Computed values

DFT-PBE run on CaLi2GeO4 [I-42m] finished: calculated energy gap = 4.2 eV
r2SCAN+U run on Na5Fe4O9 [Imm2] finished: enthalpy of formation = -1.6 eV/atom
r2SCANh run on lithium magnesium oxide Li2MgO2 [Fdd2] finished: net spin moment = 0.0 Bohr magnetons per atom
DFT-r2SCAN run on calcium vanadium oxide Ca2V2O7 [C2/m] finished: net spin moment = 0.0 Bohr magnetons per atom
r2SCAN+U run on vanadium oxide V6O13 [C2/m] finished: enthalpy of formation = -2.4 eV/atom [lab value: formation enthalpy = -1062 kcal/mol (298 K)]
DFT-r2SCAN run on scandium aluminum oxide ScAl3O6 [R3] finished: enthalpy of formation = -3.4 eV/atom
r2SCAN+rVV10 run on ZrEuSiO5 [C2/c] (remark: the magnetic order is undecided) finished: largest atomic magnetic moment = 6.63 μB, magnetisation μ0M = 0.77 T, energy gain of the FM state over the most stable alternative spin configuration = 0.0 meV per magnetic atom
r2SCANh run on lithium rhenium oxide Li5ReO6 [C2/m] finished: calculated minimum direct band gap = 3.57 eV, calculated band gap with SOC = 3.40 eV, D_calc = 5.17 g/cm³, formation energy with respect to competing phases = -114 meV per atom
r2SCAN+rVV10 run on Ca2ThBr6 [P21/m] finished: net spin moment = 0.0 Bohr magnetons per atom
DFT-r2SCAN run on Cs2LiMn3F12 [R-3m] finished: average volume per atom = 15 Å³ per atom
r2SCAN+rVV10 run on Rb2C2O4 [Pbam] finished: calculated minimum direct band gap = 3.36 eV
DFT-HSE06 run on potassium lithium scandium selenide KLiSc2Se4 [R-3m] finished: calculated energy gap = 2.1 eV
DFT-PBEsol run on Ag3Sb [I4/mmm] finished: average volume per atom = 19 Å³ per atom [lab value: Ag3Sb (Pmm2): volume = 18.93 Å³/atom (diffraction)]
DFT-r2SCAN run on V2K9P4F5 [I4mm] finished: D_calc = 2.18 g/cm³, formation energy with respect to competing phases = 50 meV per atom, atomisation energy per atom = 3.48 eV/atom
r2SCAN+rVV10 run on bismuth platinum oxide Bi2PtO2 [I4/mmm] finished: calculated energy gap = 0.0 eV
DFT-r2SCAN run on tungsten oxide W3O8 [Cmmm] finished: net spin moment = 0.0 Bohr magnetons per atom
DFT-PBEsol run on Lu-Sc-Co compound LuSc2Co [Cmcm] finished: average volume per atom = 20 Å³ per atom
r2SCAN+rVV10 run on Cs5SbBrCl [R3m] finished: D_calc = 3.67 g/cm³, formation energy with respect to competing phases = 130 meV per atom, atomisation energy per atom = 2.44 eV/atom, total density of states (TDOS) at EF = 0.18 per eV per atom
DFT-HSE06 run on silver bismuth sulfide AgBiS2 [I41/amd] finished: calculated energy gap = 0.8 eV [lab value: AgBiS2 (alloy, Fm-3m): band gap = 0.98 eV (295 K, UV-Vis-NIR absorption)]
r2SCAN+U run on Mn3LiO3F [Amm2] finished: average volume per atom = 13 Å³ per atom
DFT-PBE run on V-Ga compound V7Ga [Pm-3] finished: average volume per atom = 14 Å³ per atom
r2SCAN+U run on VO [P42/mmc] finished: average volume per atom = 12 Å³ per atom [lab value: VO (Fm-3m): volume = 8.74 Å³/atom (diffraction)]
DFT-r2SCAN run on LuCd2 [P6/mmm] finished: average volume per atom = 23 Å³ per atom
DFT-r2SCAN run on KBeSb [P63/mmc] finished: calculated minimum direct band gap = 1.53 eV